First-principles data

Within PBEsol, Th2Zn [I4/mcm] is found to have a volume per atom of 25.7 Å³ per atom. As measured, Th2Zn (I4/mcm) has a volume of 27.33 Å³/atom (diffraction). Within r2SCAN+SOC, tetragonal perovskite BTO (-1% biaxial strain in the (100) plane) is found to have a volume per atom of 12.8 Å³ per atom. Experimentally, unstrained BaTiO3 (P4mm) has a volume of 12.85 Å³/atom (diffraction). wurtzite indium nitride [P63mc] (+1.5% shear strain between [11-20] and [0001]) was studied in PET-OMAD-S (machine-learned potential), where its E_strained − E_unstrained equals 0.482 meV per atom and its τ equals 0.656 GPa. SnC3O8 [Cmmm] was studied in PBEsol, where its volume per atom equals 9.2 Å³ per atom. Ce2GaSb4As [Cmmm] was studied in PET-OMat-S (machine-learned potential), where its Hill shear modulus equals 17.95 GPa, its VRH-averaged elastic modulus E equals 48.84 GPa, its max. Γ phonon freq. (computed cell) equals 151.9 1/cm, its energy relative to the ordered I4mm structure equals 9.147 meV per atom, its Poisson's ratio (Voigt–Reuss–Hill average) equals 0.361 and its longitudinal sound velocity vl (polycrystalline) equals 3.301 km s⁻¹. Within PET-OMat-S (machine-learned potential), InGa4As2Sb3 [R3m] (+2% biaxial strain in the (0001) plane) is found to have an E_strained − E_unstrained of 7.406 meV per atom and a direction-averaged in-plane stress σip (positive for tension) of 1.993 GPa. Within r2SCAN+D3(BJ), Mo3ReS8 [Imm2] (+2% biaxial strain in the (010) plane, other dimensions held) is found to have a density of states within about 0.4 eV of the Fermi energy of 0.311 states/eV per atom, an E_strained − E_unstrained of 8.765 meV per atom and a direction-averaged in-plane stress σip (positive for tension) of 3.953 GPa. ordered NiGe0.5Si0.5 [Pmn21] (-1.5% uniaxial strain along [100]) was studied in PBE, where its volume per atom equals 13.0 Å³ per atom.